Computed values

HSE06@PBE gives a 2D form of orthorhombic PAsO4 [Pnma, orthorhombic] (3L) an electron affinity of 4.17 eV. r2SCAN gives the (11-20) face of rhombohedral Be4CdS3Se2 [R3m, rhombohedral] (t_film = 7.2 Å) an electron affinity of 3.20 eV. LDA gives the (11-20) face of trigonal Sr2H3I [P-3m1, trigonal] (t_film = 10.6 Å) an electron affinity of 1.68 eV. HSE06@PBE gives the (11-20) surface of Cd2MgS3 [P3m1] (6.1 Å film) an electron affinity of 3.52 eV. optB88-vdW gives a sheet of WSTe [P63mc] (2 layers) (remark: doubtful) an electron affinity of 3.11 eV. HSE06@PBE gives the (010) face of monoclinic Pb2STe [C2/m, monoclinic] (t_film = 4.4 Å) an electron affinity of 3.08 eV. PBE predicts that the (11-20) surface of SnCd2Se2Te [P3m1] (8.4 Å film) has an electron affinity of 4.04 eV. PBEsol predicts that the (10-10) face of trigonal Al6C3SeS2 [P31m, trigonal] (t_film = 15.5 Å) has an electron affinity of 3.28 eV. optB88-vdW predicts that a 2D form of monoclinic Mo2WS6 [Cm, monoclinic] (3L) (remark: doubtful) has an electron affinity of 4.42 eV. In the lab, the (10-10) surface of GaN (P63mc) shows an electron affinity of 4.06 eV ((10-10) face, scanning tunnelling spectroscopy in vacuum). HSE06@PBE gives the (10-10) face of wurtzite GaN (t_film = 11.0 Å) an electron affinity of 3.67 eV. In experiments on Sb2Se3 (Pnma), the electron affinity is 4.15 eV. RPBE+D3 predicts that a 2D form of orthorhombic Sb2Se3 [Pnma, orthorhombic] (2L) has an electron affinity of 3.87 eV. HSEsol gives the (100) face of beta-Ag2Se (t_film = 9.0 Å) an electron affinity of 4.19 eV. r2SCAN predicts that a film, in (11-20) orientation, of Cd2SrSb2 (t ≈ 9 Å, outermost Sb atoms replaced with As) has an electron affinity of 3.03 eV. HSE06@PBE gives a 2D form of trigonal Ga2TeSe [P3m1, trigonal] (2L) an electron affinity of 3.66 eV. LDA gives a film, in (110) orientation, of ZnCuO2 (film thickness ca. 8 Å, Miller indices {110} referred to the underlying tetragonal lattice) an electron affinity of 5.11 eV. PBE predicts that the (100) face of tetragonal AlIn2Sb3 [I-4m2, tetragonal] (t_film = 9.2 Å) has an electron affinity of 3.86 eV. PBE predicts that a V_S^0 center in a sheet of MoS2 (periodic cell with 36 atoms) has an electron affinity of 4.77 eV. PBE+D3(BJ) gives the (11-20) face of rhombohedral AlInPAs [R3m, rhombohedral] (t_film = 12.4 Å) an electron affinity of 4.03 eV. HSE06@PBE gives a sheet of MoSeTe [R3m] (2 layers) (remark: doubtful) an electron affinity of 3.10 eV. AM05 predicts that the (10-10) surface of PtTe2 [P-3m1] (3.5 Å film) has an electron affinity of 4.23 eV. PBE gives the (11-20) face of rhombohedral perovskite CsGeBr3 (t_film = 4.0 Å) an electron affinity of 2.80 eV. When ZrO2 (phase not stated) is measured, the electron affinity is 2.5 eV. PBEsol gives the (100) surface of ZrO2 [P42/nmc] (8.9 Å film) an electron affinity of 2.06 eV. PBE gives the (100) surface of Na5Cl3I2 [C2/m] (18.4 Å film) an electron affinity of 3.01 eV. PBE predicts that the (11-20) face of trigonal ZnCd2Te3 [P3m1, trigonal] (t_film = 6.9 Å) has an electron affinity of 3.76 eV. LDA predicts that the (11-20) surface of YCuTe2 [P3m1] (6.4 Å film) has an electron affinity of 4.06 eV. r2SCAN predicts that the (010) surface of Mg2ZnO3 [Immm] (8.6 Å film) has an electron affinity of 2.02 eV. PBE predicts that a Br_Cl center in a sheet of ZrNCl (1 of 8 replaced) (remark: doubtful) has an electron affinity of 4.86 eV. WC gives the (001) surface of karrooite (MgTi2O5) [Cmcm] (15.2 Å film) an electron affinity of 4.17 eV. HSE06@PBE predicts that the (11-20) face of rhombohedral ZnCdTe2 [R3m, rhombohedral] (t_film = 4.4 Å) has an electron affinity of 2.94 eV. r2SCAN gives the (100) face of orthorhombic ZrHfO4 [Pmmn, orthorhombic] (t_film = 7.1 Å) an electron affinity of 1.93 eV. r2SCAN predicts that the (110) surface of chalcopyrite AgAlSe2 [I-42d] (8.5 Å film) has an electron affinity of 3.84 eV. PBE+D3(BJ) predicts that the (010) face of monoclinic ZnHgBeTe3 [Cm, monoclinic] (t_film = 6.4 Å) has an electron affinity of 3.52 eV.